compound, symmetry, system, theory, result, expt.
ordered MoSe1.5Te0.5, P3m1, +0.75% (0001) biaxial strain, HSE06@PBE, calculated smallest direct gap 1.601 eV, "MoSe1.5Te0.5 (alloy, P63/mmc): optical gap = 1.42 eV (1 layer, photoluminescence peak)"
In3PAsBi, Pm, +1.6% (001) biaxial strain, SevenNet-0 (machine-learned potential), elastic strain energy 2.789 meV atom⁻¹; average in-plane stress (tensile positive) 0.881 GPa, -